rhombohedral Li4HgSb2 (R-3m) by DD-r2SCANH -> calculated minimum direct band gap 1.699 eV
tetragonal Mg2LiInS4 (I-42m) by r2SCAN -> calculated minimum direct band gap 3.286 eV
quicklime, -3% [110] uniaxial strain by GLLB-SC -> calculated minimum direct band gap 7.473 eV [observed: unstrained CaO (NaCl structure, Fm-3m): smallest direct gap = 6.88 eV (2 K, at X)]
orthorhombic TiSi3C4 (Amm2), biaxially strained by +1% in the (001) plane by M08-SO -> calculated minimum direct band gap 5.112 eV
rhombohedral Ge4SnTe5 (R-3m) by HISS+SOC -> calculated minimum direct band gap 0.173 eV
trigonal Mg3Zn3S5Se (P3m1) by HSE06 -> calculated minimum direct band gap 2.932 eV
rhombohedral Ba2BiI (R-3m) by r2SCAN0 -> calculated minimum direct band gap 2.362 eV
monoclinic BaBi2O4 (C2/m), at 6 GPa by HSE06+D3(BJ) -> calculated minimum direct band gap 3.504 eV
hexagonal CdHOBr (P63mc) by HISS -> calculated minimum direct band gap 3.478 eV
rhombohedral ScAlPAs (R3m), biaxially strained by +0.5% in the (11-20) plane by HSE06 -> calculated minimum direct band gap 2.199 eV
SbAsN6 (R3), +1% uniaxial strain along [11-20] by EV93 -> calculated minimum direct band gap 1.202 eV
ZrSn2S4Se2 (P3m1) by DD-RSH-CAM -> calculated minimum direct band gap 2.181 eV
tetragonal AcSBr (P4/nmm), -2.4% [001] uniaxial strain by HSE06 -> calculated minimum direct band gap 4.426 eV, E(ε) − E(0) 4.556 meV per atom, tension-positive uniaxial stress -1.895 GPa
tetragonal Ga2AlN3 (I-4m2), at 5 GPa by evGW@r2SCAN -> calculated minimum direct band gap 4.624 eV [observed: Ga2AlN3 (alloy, P63mc): band gap = 4.09 eV (film, photoluminescence peak)]
rhombohedral strontium nitride bromide (R3m) by HSE06 -> calculated minimum direct band gap 2.996 eV
tetragonal RbKAu4P2 (I-4) by evGW0@r2SCAN -> calculated minimum direct band gap 0.892 eV
monoclinic CdZn3S3Te (Cm), -1.5% [100] uniaxial strain by revPBE0 -> calculated minimum direct band gap 1.992 eV, E(ε) − E(0) 1.186 meV per atom, tension-positive uniaxial stress -1.046 GPa
rhombohedral Pb5Mg2S5Se2 (R3m) by HSE06 -> calculated minimum direct band gap 1.033 eV
monoclinic InAlBP3 (Cm), -1.2% [010] uniaxial strain by r2SCAN -> calculated minimum direct band gap 0.973 eV
GaAlSb2 (P21/m) by PBEsol (remark: doubtful: the gap is so narrow that the bands may be crossed or inverted) -> calculated minimum direct band gap 0.230 eV
BSe (R-3m), +2% biaxial strain in the (0001) plane by HSE06+D3(BJ) -> calculated minimum direct band gap 3.690 eV
tetragonal In2GeF4 (I4/mmm) by HSE06 -> calculated minimum direct band gap 2.584 eV
orthorhombic indium monoselenide (Pnnm) by PBEsol -> calculated minimum direct band gap 1.015 eV [observed: InSe (rhombohedral, R3m): smallest direct gap = 1.35 eV]
rhombohedral Cs3Li3As2 (R-3m) by HSE06 -> calculated minimum direct band gap 2.070 eV
tetragonal Cu2HgSnS4 (I-42m), +2% [110] uniaxial strain, lateral dimensions fixed by HSE06 -> calculated minimum direct band gap 0.668 eV [observed: unstrained Cu2HgSnS4 (I-42m): band gap = 0.83 eV (powder, UV/Vis/NIR diffuse reflectance)]
rhombohedral MgCdZn3S5 (R3m), (0001) in-plane biaxial strain of +2%, no out-of-plane cell relaxation by HSE06 -> calculated minimum direct band gap 2.812 eV
tetragonal zinc aluminum selenide (I-42m) by HSE06 -> calculated minimum direct band gap 3.080 eV [observed: ZnAl2Se4 (I-4): band gap = 3.52 eV (13 K, optical energy gap)]
Cs2AuH (R-3m) by WC -> calculated minimum direct band gap 1.726 eV
trigonal Ba3Al2MoO9 (P-3m1) by B3LYP+SOC -> calculated minimum direct band gap 3.671 eV
trigonal RbCsPdC2 (P3m1) by HSE06 -> calculated minimum direct band gap 2.542 eV
BaSrAl4S4Se4 (C222) by r2SCAN -> calculated minimum direct band gap 3.879 eV
chalcopyrite silver gallium telluride, -2.25% [110] uniaxial strain, lateral dimensions fixed by HSE06 -> calculated minimum direct band gap 1.278 eV, E(ε) − E(0) 3.716 meV per atom, tension-positive uniaxial stress -1.739 GPa [observed: unstrained AgGaTe2 (chalcopyrite, I-42d): band gap = 1.32 eV (298 K, direct)]